When ZrTiNbN3 [Imm2] is calculated with PBE, the D(E) averaged from about 0.2 eV below to about 0.2 eV above EF is 0.406 states/eV per atom.

When Li2OsFeN6 [R-3] (at 8 GPa) is calculated with PBE, the V/N is 9.1 Å³ per atom.

When CuInAl4S8 [R3m] (-1.5% biaxial strain in the (11-20) plane) is calculated with PBE, the lattice parameter a is 7.114 angstrom, the c lattice constant is 17.52 angstrom, the crystallographic density Dx is 3.477 g/cc, the mean nearest-neighbor separation is 2.327 angstrom, the distance from aluminum to the closest atom in its first coordination shell is 2.293 angstrom and the maximum first-shell Al–neighbour separation r_max is 2.562 angstrom.

We ran GW (G0W0@LDA) on Mg3P2 [P-3m1] and found that its calculated Eg (direct) is 2.494 eV. Experiment gives Mg3P2 (Ia-3) a band gap of 1.6 eV (approximate value).

When MgCuP [P-62m] is calculated with PET-OMat-S (machine-learned potential), the lowest q = 0 optical phonon frequency ν_opt (minus sign if imaginary) is 81.43 cm^-1.

We ran PET-OMAD-S (machine-learned potential) on Zr2TiMoN4 [I-4m2] ((001) plane strained biaxially by +2%) and found that its V/N is 11.0 Å³ per atom.

When antifluorite Li2O ((111) plane strained biaxially by -1%) is calculated with rigid-ion Morse (force field), the strain-induced change in total energy is 1.244 meV per atom and the average of the two in-plane principal stresses (tension taken as positive) is -2.457 GPa.

We ran r2SCAN on cubic AlSb and found that its V/N is 29.6 Å³ per atom. When it is measured, the volume is 28.86 Å³/atom (diffraction).